Simulation summary

With PBE0@PBE, we obtain for LiBC (lithium borocarbide) (P6_3/mmc) a calculated band gap of 2.2 eV. With PBEsol+DMFT, we obtain for Cr2HfZrTa2C6 (Pmn2_1) (2:2 superlattice) (remark: not the ground state) a calculated band gap of 0.0 eV. With MS-B86bl, we obtain for TaNbWAl (P4/mmm) (4:4 superlattice) a calculated band gap of 0.0 eV. Calculations on LiAuS (Cmcm) with M05 yield a calculated band gap of 2.9 eV. As measured, PbS0.5Se0.5 (alloy, Fm-3m) has a band gap of 0.33 eV (300 K). With HSE06, we obtain for Pb2SeS (P4/mmm) (3:3 superlattice) a calculated band gap of 0.8 eV. With PBEsol, we obtain for SrCaMg4In2O2 (P4/mmm) (2:2 superlattice) a calculated band gap of 0.0 eV. With PBEsol, we obtain for BaSrS6 (C2) (1 + 1 superlattice) a calculated band gap of 0.9 eV. Calculations on NiPdAl (P4/mbm) (1:1 superlattice) with HSE06 yield a calculated band gap of 0.0 eV. With HSE06, we obtain for InAl2PSb2 (Imm2) a calculated band gap of 1.6 eV. Experiment gives NbRu3 (phase not stated) a band gap of 0 eV (a metal, no gap). Calculations on NbRu3 (P63/mmc) with HISS+SOC yield a calculated band gap of 0.0 eV. Calculations on VMoWSi3C6 (P3m1) (2:2 superlattice) with HSE06 yield a calculated band gap of 0.0 eV. As measured, V3Pd (Pm-3n) has a band gap of 0 eV (A15, a metal, no gap). With HSE12, we obtain for A15 V3Pd a calculated band gap of 0.0 eV. With HSE06, we obtain for Y2InGaC2O2 (P3m1) (2 + 2 superlattice) a calculated band gap of 2.2 eV. With HSE06, we obtain for Ru2Si (Pnma) a calculated band gap of 0.0 eV. Calculations on MgCdY6Al4 (P4/mmm) (2:2 superlattice) with HSE06 yield a calculated band gap of 0.0 eV. With WC, we obtain for Hf2Zn (I4/mmm) a calculated band gap of 0.0 eV. With PBEsol, we obtain for VCoIrSi3 (R3m) (1:1 superlattice) a calculated band gap of 0.0 eV. With HISS, we obtain for hübnerite (manganese tungstate) (remark: not the ground state) a calculated band gap of 3.8 eV. With r2SCAN, we obtain for LaAlSe2 (Pm) a calculated band gap of 0.5 eV. Calculations on Mg2Zn2S2SeTe (Pmm2) (1:1 superlattice) with DD-RSH-CAM yield a calculated band gap of 2.4 eV. Calculations on ScAuCd (P4/mmm) with WC yield a calculated band gap of 0.0 eV. With PBEsol+DMFT, we obtain for MnOF2 (P4/mmm) a calculated band gap of 0.3 eV. With HSE06+D3, we obtain for a sheet of GeP a calculated band gap of 2.1 eV. Calculations on Zr6FeSe2 (P-62m) with HSE06 yield a calculated band gap of 0.0 eV.